Simulation summary

Q: What does TM give for CoPd7 [Fm-3m]?
A: The V/N is 14.3 Å^3/atom.

Task: estimate the hybrid DFT (HSE06) result for BaVN<sub>3</sub> [Cmcm, No. 63] (remark: doubtful).
Answer: theoretical electronic band gap 0.36 eV

Q: What does DFT-PBEsol give for RuRhP [F-43m, No. 216]?
A: The incompressibility is 263 GPa.

Task: estimate the hybrid DFT (HSE06) result for ZrO2 [C2/m].
Answer: theoretical electronic band gap 6.03 eV
In the lab, ZrO2 (phase not stated) shows a band gap of 5.7 eV (approximate).

Task: estimate the DFT (LDA) result for GaAl<sub>4</sub>P<sub>4</sub>Sb [R3m, No. 160].
Answer: enthalpy of formation -0.45 eV atom⁻¹

Q: What does DFT (r2SCAN) give for Ir2PdZn3 [Cmmm]?
A: The density of electronic states g(E) within roughly 0.2 eV on either side of the Fermi level is 0.381 states/eV per atom.

Q: What does LAK give for GaAlBAs<sub>3</sub> [Imm2, No. 44]?
A: The theoretical minimum direct energy gap is 1.208 eV.

Task: estimate the optPBE-vdW result for Al4N2PAs [Cm].
Answer: V/N 15.9 Å^3/atom

Q: What does DFT (LDA) give for K2Na2MgZn3P4 [Fmm2] (+2% uniaxial strain along [100])?
A: The energy difference ΔE with respect to the unstrained lattice is 2.183 meV atom⁻¹ and the stress along the uniaxial loading direction (positive for tension) is 1.702 GPa.

Task: estimate the hybrid DFT (HSE06) result for TeO<sub>2</sub> [C2, No. 5].
Answer: theoretical electronic band gap 3.94 eV
When TeO2 (amorphous) is measured, the optical gap is 3.79 eV (UV optical absorption).

Q: What does r2SCAN+rVV10 give for CaLa<sub>2</sub>CrO<sub>6</sub> [R-3, No. 148]?
A: The max. atomic spin moment m<sub>s</sub> is 2.037 Bohr magnetons.

Task: estimate the hybrid DFT (HSE06) result for ilmenite-type MnNiO<sub>3</sub> (ε<sub>biax</sub> = -3% in the (0001) plane).
Answer: a 4.737 Å, c 13.96 Å, ρ<sub>calc</sub> 5.934 g/cm3, average nearest-neighbor distance ⟨d<sub>NN</sub>⟩ 1.867 Å, shortest Mn nearest-neighbour distance 1.842 Å and maximum first-shell bond length around manganese 1.891 Å
When unstrained MnNiO3 (ilmenite, R-3) is measured, a = 4.905 Å (298 K).

Q: What does HSE03 give for Au2AgZn [P4/mmm]?
A: The lowest Γ-point phonon frequency excluding acoustic modes (imaginary reported as negative) is 60.91 1/cm.

Task: estimate the DFT (r2SCAN) result for Si2SO3 [C2].
Answer: average bond length from S to its 2 closest atoms 2.110 Å and average bond length from O to its 2 closest atoms 1.621 Å

Q: What does r2SCAN+rVV10 give for AlSiTe [R-3m] (+3% shear strain between [1-100] and [0001])?
A: The lowest Γ-point phonon frequency excluding acoustic modes (imaginary reported as negative) is 44.34 1/cm, the lattice thermal conductivity (κ<sub>xx</sub> + κ<sub>yy</sub> + κ<sub>zz</sub>)/3 at 300 K is 21.01 W/mK, the lattice thermal conductivity κ<sub>⊥</sub> (normal to c) at 300 K is 30.29 W/mK, the lattice thermal conductivity κ<sub>L</sub> along c at 300 K is 2.455 W/mK and the average lattice thermal conductivity of the isotopically pure crystal at 300 K is 23.47 W/mK.

Task: estimate the r2SCAN+rVV10 result for ScNiCuZn [F-43m, No. 216].
Answer: density of electronic states g(E) within roughly 0.2 eV on either side of the Fermi level 0.539 states/eV per atom and average Fermi velocity 5.615 10⁵ m/s

Q: What does DFT-PBEsol give for Al<sub>3</sub>P<sub>2</sub>Sb [I-4m2, No. 119] (uniaxial strain ∥ [001]: -1%)?
A: The theoretical electronic band gap is 0.90 eV.

Q: What does TPSSh give for SrCa<sub>2</sub>N<sub>2</sub> [P-3m1, No. 164]?
A: The theoretical minimum direct energy gap is 2.557 eV.

Task: estimate the evGW0@r2SCAN result for NaLiTeO4 [I-4] (+2.4% uniaxial strain along [110], other dimensions held).
Answer: theoretical minimum direct energy gap 7.041 eV

Q: What does DFT (r2SCAN) give for Al<sub>4</sub>PAs<sub>2</sub>Sb [I-42m, No. 121]?
A: The reciprocal of the direction-averaged inverse hole effective mass is 0.321 m₀.

Q: What does hybrid DFT (HSE06) give for YCuNiGe<sub>2</sub> [I-4m2, No. 119] (remark: doubtful: it includes the strain energy of another functional's geometry)?
A: The enthalpy of formation is -0.66 eV atom⁻¹.

Q: What does DFT-PBEsol give for RbTaSCl<sub>4</sub> [C2, No. 5] (under biaxial strain of +2% in the (010) plane, other dimensions fixed)?
A: The energy difference ΔE with respect to the unstrained lattice is 1.449 meV atom⁻¹ and the mean in-plane stress σ<sub>∥</sub> (positive = tensile) is 0.389 GPa.

Task: estimate the AM05 result for WRuIrRh [Pmmm, No. 47] (in the WRuIrCo lattice).
Answer: theoretical electronic band gap 0.00 eV

Task: estimate the hybrid DFT (HSE06) result for Cu<sub>2</sub>GaAlS<sub>3</sub>Se [P1, No. 1].
Answer: theoretical electronic band gap 2.38 eV

Task: estimate the hybrid DFT (HSE06) result for Ga<sub>2</sub>AlB<sub>2</sub>N<sub>5</sub> [Imm2, No. 44] (under 2 GPa).
Answer: theoretical minimum direct energy gap 4.210 eV

Q: What does DFT (r2SCAN) give for Y<sub>3</sub>ScO<sub>6</sub> [R-3, No. 148] (+2% strain along [11-20], no Poisson relaxation)?
A: The lowest Γ-point phonon frequency excluding acoustic modes (imaginary reported as negative) is 106.4 1/cm, the mean high-frequency relative permittivity is 3.851 and the isotropically averaged refractive index n(λ → ∞) is 1.962.

Q: What does GFN1-xTB (tight binding) give for Pd<sub>7</sub>In [I4/mmm, No. 139] (uniaxial strain ∥ [100]: +1%)?
A: The energy difference ΔE with respect to the unstrained lattice is 0.393 meV atom⁻¹ and the stress along the uniaxial loading direction (positive for tension) is 0.450 GPa.

Task: estimate the HSE06+D3(BJ) result for CuC<sub>2</sub>NH<sub>2</sub>Br [P-1, No. 2].
Answer: V/N 13.4 Å^3/atom
Experimentally, CuC2NH2Br (P-1) has a volume of 13.89 Å³/atom (120 K, diffraction).

Q: What does DFT (r2SCAN) give for beta-cristobalite-type GeO<sub>2</sub> [I-42d, No. 122]?
A: The V/N is 16.1 Å^3/atom.
Measurements on GeO2 (P42/mnm) find a volume of 9.20 Å³/atom (diffraction).

Task: estimate the DFT-PBEsol result for LiHgBiF<sub>6</sub> [P3, No. 143] (uniaxial strain ∥ [0001]: +0.5%).
Answer: energy difference ΔE with respect to the unstrained lattice 0.076 meV atom⁻¹ and stress along the uniaxial loading direction (positive for tension) 0.395 GPa

Q: What does PET-OMat-S (machine-learned potential) give for Zr<sub>4</sub>CuPdAs<sub>6</sub> [I-42m, No. 121]?
A: The V/N is 19.0 Å^3/atom.

Task: estimate the PET-OMAD-S (machine-learned potential) result for Pt<sub>2</sub>CuGa [I4/mmm, No. 139].
Answer: V/N 13.7 Å^3/atom